Calculated properties

[PBE+rVV10L+U] Pb2SnTiO6 in P4/mmm (remark: doubtful): hole mass (harmonic mean over directions) = 0.531 m_e
[LDA] WMo3O12, two-dimensional crystal, -1% biaxial strain in its plane: electron effective mass = 0.50 m_e
[PBEsol] hexagonal Ti3SeS2 in P-6m2, hexagonal, +0.5% uniaxial strain along [0001] (remark: doubtful): density of states within about 0.2 eV of the Fermi level = 0.222 states/eV per atom
[PBE] GeBiSbTe4, two-dimensional crystal, +2% biaxial strain in its plane: mean distance to the nearest neighbour = 3.030 Å, height between the outermost atoms = 11.04 Å, shortest distance from Bi to its first shell of neighbours = 3.078 Å, longest distance from Bi to its first shell of neighbours = 3.287 Å
[PW91+U] hexagonal CsMnI3 in P63/mmc, hexagonal: magnetic moment = 0.00 μB/atom
[PBE] monoclinic ScGa2AlO6 in Cm, monoclinic: lattice constant a = 11.37 Å, lattice constant b = 3.062 Å, lattice constant c = 6.449 Å, density = 4.740 g/cm³, mean distance to the nearest neighbour = 1.910 Å, β of the conventional cell = 106.4 °
[CHGNet 0.3.0+D3(BJ) (machine-learned potential)] orthorhombic Sb2Se3 in Pnma, orthorhombic, -1% uniaxial strain along [001]: volume = 24.5 Å³/atom [experiment: unstrained Sb2Se3 (Pnma): volume 26.92 Å³/atom (diffraction)]
[Stillinger-Weber (force field)] rhombohedral HgCdSTe in R3m, rhombohedral: volume = 29.0 Å³/atom
[MACE-MPA-0 (machine-learned potential)] HfSnSi2O8 in Immm: volume = 10.2 Å³/atom
[PBEsol] tetragonal WSi2 in I4/mmm, -2% uniaxial strain along [100]: density of states within about 0.2 eV of the Fermi level = 0.097 states/eV per atom, energy relative to the unstrained cell = 6.919 meV/atom, uniaxial stress, positive in tension = -8.325 GPa
[r2SCAN] orthorhombic NaNbO3 in Amm2, orthorhombic: volume = 12.4 Å³/atom [experiment: NaNbO3 (Pbcm): volume 11.88 Å³/atom (diffraction)]
[r2SCAN] W3Ge2Si4 in Fmm2, +1.6% biaxial strain in the (010) plane: lattice constant a = 4.671 Å, lattice constant b = 13.73 Å, lattice constant c = 8.053 Å, density = 10.41 g/cm³, mean distance to the nearest neighbour = 2.611 Å, shortest distance from Si to its first shell of neighbours = 2.590 Å